DFT results

crystal & symmetry & case & theory & result & measured \\
\hline
BaPbO3 & Imma & (121) surface & DFT (r2SCAN) & valence band maximum below the vacuum level 6.21 eV & - \\
ZnSiO3 & R-3 & - & hybrid DFT (HSE06) & computed energy band gap 4.91 eV & - \\
full-Heusler Co$_{2}$TiGe & - & - & DFT (r2SCAN) & formation energy from the elements -0.50 eV atom⁻¹ & formation enthalpy -237.2 kJ/mol (powder, 298 K, high-temperature direct synthesis calorimetry) \\
Ag2ZnRuO4 & P21/m & - & DFT (r2SCAN) & largest local moment 1.50 μB; saturation magnetic polarisation J$_{s}$ 0.00 T & - \\